Calculated properties

V_Cs^{0} in elpasolite BiCs2F6Na (30-atom host supercell, chemical potentials taken from the elemental phases) was studied in PBEsol, where its defect formation energy equals 4.87 eV. Measurements on Sb2S2Se (alloy, Pnma) find a band gap of 1.42 eV (film, optical transmission). Within LDA, a neutral Sb vacancy (3-fold site) in Sb2S2Se [C2/m] (30-atom cell) is found to have a calculated largest energy gap near the Fermi level of 0.769 eV and a calculated highest occupied to lowest unoccupied eigenvalue gap of 0.000 eV. Within HSEsol, V_O^{0} (site 2 of 2) in MoO6Rh2 [P42/mnm] (calculated in a cell of 36 atoms) is found to have a D(E) averaged from about 0.4 eV below to about 0.4 eV above E_F of 0.047 states/eV per atom. BrHSSr(11-20) surface [P63mc] (11.7-Å-thick slab) was studied in HSE12s, where its calculated E_gap equals 4.75 eV.